According to r2SCAN+SOC, LaCsS2 (R-3m, No. 166) (under biaxial strain of +3% in the (0001) plane, other dimensions fixed) has a calculated band gap Eg of 2.85 eV.

At the LDA level, Zn7S6Se (Imm2, No. 44) (under biaxial strain of -1.5% in the (001) plane, other dimensions fixed) shows a calculated band gap Eg of 2.18 eV.

According to PBE+D3(BJ), SbB5N6 (P-6m2, No. 187) (lattice fixed to that of AlB5N6) has a calculated band gap Eg of 0.00 eV.

According to B3LYP, cadmium diarsenide (I4_122, No. 98) has a calculated band gap Eg of 1.20 eV. Experiment gives it a band gap of 1.0 eV (approximate value, crystalline).

At the r2SCAN level, ruthenium diselenide (Pa-3, No. 205) shows a calculated band gap Eg of 0.39 eV. Experimentally, it has an optical gap of 1.0 eV (298 K).

At the TASK level, WSeTe (P6_3mc, No. 186) shows a calculated band gap Eg of 1.00 eV.

According to PBEsol, barium zinc oxysulfide (Cmcm, No. 63) (uniaxially strained by -2% along [100]) has a calculated band gap Eg of 2.18 eV. Measurements on unstrained BaZnOS (Cmcm) find an optical gap of 3.9 eV (give or take 0.3, at an unstated temperature, by diffuse-reflectance spectroscopy).

According to PBE, Pd2BaAs2 (C2/m, No. 12) (lattice fixed to that of BaNi2As2) has a calculated band gap Eg of 0.00 eV. As measured, unstrained Pd2BaAs2 (P4/mmm) has a band gap of 0 eV (a metal, no gap).